DFT results

ordered YTe0.5S0.5 [R-3m]
functional: GGA-PBEsol
lowest ω_opt(Γ) (< 0 if imaginary): 125.8 cm-1

Sc2NbSb [P4/mmm]
functional: PET-OMat-S (machine-learned potential)
E_f: -0.33 eV atom⁻¹

Rh3Co [Pm-3m], +1.5% uniaxial strain along [110]
functional: PBEsol+DMFT
highest long-lived on-site d-electron moment in the paramagnetic (PM) phase: 0.846 μB
largest equal-time local magnetic moment of any d shell: 1.698 μB
quasiparticle mass enhancement factor m*/m_b: 1.622

cubic perovskite CsCdF3 [Pm-3m]
functional: PBEsol+D3(BJ)
volume: 17.3 Å3/atom

PtPd2Tl [P4/mmm], +0.8% biaxial strain in the (001) plane
functional: PET-OMAD-S (machine-learned potential)
volume: 16.2 Å3/atom

C12H10P2Te2 [P1], at 2 GPa
functional: rVV10
m_e*: 2.05 m₀

YCo5 [P6/mmm], ε_[11-20] = +0.5%, uniaxial
functional: GGA-PBEsol
net magnetic moment μ: 1.18 μB per atom
experiment: unstrained YCo5 (P6/mmm): saturation moment per atom 1.38 μB (average per Co atom)

Zr5TaGe4 [P4/m], -1% (001) biaxial strain
functional: r²SCAN
lattice strain perpendicular to the (001) planes: 0.820 %

BaIn2O4 [P21/m], +0.8% (100) biaxial strain
functional: GGA-PBEsol
volume: 15.8 Å3/atom
experiment: unstrained BaIn2O4 (P21/c): volume 14.68 Å³/atom (diffraction)

Pd4InSn2Sb [Pmm2]
functional: GGA-PBEsol
lowest ω_opt(Γ) (< 0 if imaginary): 41.49 cm-1

CSe2 [P42/mnm], P = 3 GPa
functional: optB86b-vdW
calculated electronic band gap: 1.47 eV

Ni5GaP [P4/mmm]
functional: OFR2
calculated electronic band gap: 0.00 eV